formula; space group; functional; result; experiment
hexagonal niobium beryllium boride (NbBe4B); No. 187; r2SCAN; heat of formation -0.20 eV/atom; -
monoclinic Ba2(SeO3)(SeO4); No. 11; r²SCANh; theoretical electronic band gap 5.48 eV; -
RbCu2F7; P2/c; r2SCAN; volume 13.2 Å3/atom; -
orthorhombic RaSiN2; No. 64; r2SCAN; heat of formation -1.26 eV/atom; -
orthorhombic cobalt phosphosulphide; No. 29; HSE06; theoretical electronic band gap 2.12 eV; CoPS (pyrite-type derivative, tetragonal): band gap 0.4 eV (298 K)
orthorhombic calcium titanium oxide; No. 62; r²SCAN+U; "calculated density 4.04 g/cm³; energy above the convex hull of competing phases -31 meV/atom"; density 4.05 g/cm³ (perovskite, synthetic)
rhombohedral NaCu4Te2Se; No. 160; r2SCAN; "calculated density 6.08 g/cm³; energy above the convex hull of competing phases 75 meV/atom; crystal binding energy relative to isolated atoms 3.23 eV/atom; electronic density of states at the Fermi level N(EF) 0.39 per eV per atom"; -
CaSO4·2H2O; C2/c; r²SCAN+rVV10; volume 10.0 Å3/atom; volume 10.33 Å³/atom (diffraction)